First-principles data

When B2 CdAu (-0.5% biaxial strain in the (110) plane) is calculated with GGA-PBEsol, the calculated bandgap energy is 0.00 eV.

We ran r²SCAN on rhombohedral SnPb4SeTe4 in R3m, rhombohedral and found that its calculated bandgap energy is 0.69 eV.

When PbZrO3 (orthorhombic (I), Pbam) is measured, the bulk modulus is 154 GPa (K0' fixed at 4, Birch-Murnaghan fit, X-ray diffraction). We ran GGA-PBEsol on cubic PbZrO3 in Pm-3m and found that its incompressibility is 170 GPa.

When B2 AlNi in Pm-3m (+4.5% biaxial strain in the (111) plane) is calculated with PET-MAD-S 1.6 (machine-learned potential), the strain energy per atom is 46.45 meV/atom and the mean in-plane normal stress in the tension-positive convention is 12.95 GPa.

In the lab, unstrained CuNbO3 (C2/m) shows a smallest direct gap of 2.09 eV (powder, diffuse reflectance). We ran B3LYP on CuNbO3 in R-3c (-3% uniaxial strain along [11-20]) and found that its calculated minimum direct energy gap is 1.764 eV.

When trigonal Fe2Mn in P-3m1, trigonal (-1.5% biaxial strain in the (0001) plane) is calculated with GGA-PBE, the DOS within ~0.2 eV of E_F is 1.238 states/eV per atom, the average Fermi velocity is 2.751 10⁵ m/s, the spin polarization P close to the Fermi level is 52.33 %, the largest atomic spin magnetic moment is 2.047 Bohr magnetons and the mean in-plane normal stress in the tension-positive convention is -7.004 GPa.

When TiP-type ZrAs in P63/mmc is calculated with GGA-PBE, the DOS within ~0.2 eV of E_F is 0.306 states/eV per atom.

When a freestanding sheet of WNbTe4 is calculated with PET-OMat-S (machine-learned potential), the lowest zone-center optical phonon frequency (negative if imaginary) is 58.61 1/cm.

We ran GGA-PBE on rhombohedral SnCdPbTe4 in R3m, rhombohedral (-1.5% uniaxial strain along [0001]) and found that its calculated bandgap energy is 0.00 eV.

When orthorhombic CoNbSi2 in Pmmm, orthorhombic (on the lattice of HfCoSi2) is calculated with GGA-PBEsol, the avg. NN distance r_NN is 2.657 Å and the average Nb-site bond length (12 nearest neighbors) is 2.682 Å.

We ran RPBE on a sheet of BiSbTe3 and found that its electron affinity χ is 4.14 eV.

We ran GGA-PBEsol on Sc4InN5 in C2/m (+2% uniaxial strain along [100], other dimensions held) and found that its strain energy per atom is 5.499 meV/atom and its σ (uniaxial, tension positive) is 7.892 GPa.